First-principles data

| crystal | space group | system | functional | calculated smallest valence-to-conduction band gap at the same k-point [eV] | lab value |
|---|---|---|---|---|---|
| MgTlH3 | Pm-3m, cubic | +3% (110) biaxial strain | HSE06@PBE | 3.613 | - |
| layered perovskite Li2SrTa2O7 | I4/mmm, tetragonal | at the lattice parameters of Li2CaTa2O7 | DFT (PBEsol) | 2.551 | Li2SrTa2O7 (Cmcm): optical gap 3.9 eV (roughly, at an unstated temperature, by diffuse reflectance, on a powder) |
| beta-silver bismuth selenide | - | +1.5% [0001] uniaxial strain | DFT (PBE) | 0.923 | - |
| Ga4SeS3 | P3m1, trigonal | - | GLLB-SC | 2.309 | - |
| Li2CaGeO4 (lithium calcium germanate) | I-42m, tetragonal | -1% (001) biaxial strain | HSE06@PBE | 6.239 | - |
| Cs5Sr2Bi3 | I4/mmm, tetragonal | - | hybrid DFT (HSE06) | 0.379 | - |
| GeBi4Te7 | P-3m1, trigonal | - | DFT (r2SCAN) | 0.625 | band gap 0.17 eV (layered, alternating Bi2Te3 quintuple and GeBi2Te4 septuple layers, PbBi4Te7 type, single crystal, 23 K, ARPES) |
| BaBeS2 | P3m1, trigonal | - | HSE03 | 2.776 | - |